First-principles data

We ran PBEsol, at 300 K with vibrations on hexagonal N2TaZr [#194] and found that its PBEsol volume at 300 K including vibrational effects is 11.13 Å3/atom.
When hexagonal HNi [#194] is calculated with PBEsol, at 300 K with vibrations, the PBEsol volume at 300 K including vibrational effects is 6.38 Å3/atom.
When orthorhombic B2BeC2 [#59] is calculated with PBEsol, at 300 K with vibrations, the PBEsol volume at 300 K including vibrational effects is 7.80 Å3/atom.
In the lab, TbTl (Pm-3m) shows a volume of 26.58 Å³/atom (diffraction). We ran PBEsol, at 300 K with vibrations on tetragonal TbTl [#123] and found that its PBEsol volume at 300 K including vibrational effects is 26.40 Å3/atom.
When CuLuSi (P63/mmc) is measured, the volume is 17.33 Å³/atom (diffraction). We ran PBEsol, at 300 K with vibrations on hexagonal CuLuSi [#186] and found that its PBEsol volume at 300 K including vibrational effects is 16.85 Å3/atom.
We ran PBEsol, at 300 K with vibrations on tetragonal C2MoTh2 [#139] and found that its PBEsol volume at 300 K including vibrational effects is 18.48 Å3/atom.
When hexagonal H2LaNiP [#194] is calculated with PBEsol, at 300 K with vibrations, the PBEsol volume at 300 K including vibrational effects is 12.00 Å3/atom.
In the lab, C2SiTi3 (P63/mmc) shows a volume of 11.96 Å³/atom (diffraction). We ran PBEsol, at 300 K with vibrations on α-C2SiTi3 and found that its PBEsol volume at 300 K including vibrational effects is 11.86 Å3/atom.
Measurements on GeNi (Pnma) find a volume of 13.40 Å³/atom (diffraction). We ran PBEsol, at 300 K with vibrations on MnP-type GeNi and found that its PBEsol volume at 300 K including vibrational effects is 13.26 Å3/atom.
We ran PBEsol, at 300 K with vibrations on PdAg5HgIn [P4/mmm] and found that its PBEsol volume at 300 K including vibrational effects is 17.52 Å3/atom.
Experimentally, AsRh (Pnma) has a volume of 15.09 Å³/atom (diffraction). When orthorhombic AsRh [#62] is calculated with PBEsol, at 300 K with vibrations, the PBEsol volume at 300 K including vibrational effects is 15.45 Å3/atom.
When tetragonal NbO6Sr2Ti [#87] is calculated with PBEsol, at 300 K with vibrations, the PBEsol volume at 300 K including vibrational effects is 12.49 Å3/atom.